How well do first-principles methods describe BaMnO3 (P63mc)?

Density
- calculated, PBEsol: 5.956 g/cm³
- experiment: 6.06 g/cm³ (α, BaNiO3 type, pycnometry)

Lattice constant a
- calculated, revPBE: 5.825 Å
- calculated, vdW-DF2: 5.854 Å
- calculated, LAK: 5.774 Å
- calculated, BEEF-vdW: 5.785 Å
- calculated, PBE: 5.753 Å
- calculated, BLYP: 5.861 Å
- calculated, RPBE: 5.851 Å
- calculated, PBE+U: 5.775 Å
- calculated, PBEsol: 5.641 Å
- experiment: 5.7 Å (powder X-ray diffraction)
- experiment: 5.672 Å (α, BaNiO3 type, X-ray diffraction)

Lattice constant c
- calculated, BLYP: 4.921 Å
- calculated, LAK: 4.864 Å
- calculated, PBEsol: 4.862 Å
- calculated, vdW-DF2: 4.91 Å
- calculated, RPBE: 4.913 Å
- calculated, PBE: 4.825 Å
- calculated, revPBE: 4.891 Å
- calculated, BEEF-vdW: 4.856 Å
- calculated, PBE+U: 4.96 Å
- experiment: 4.816 Å (powder X-ray diffraction)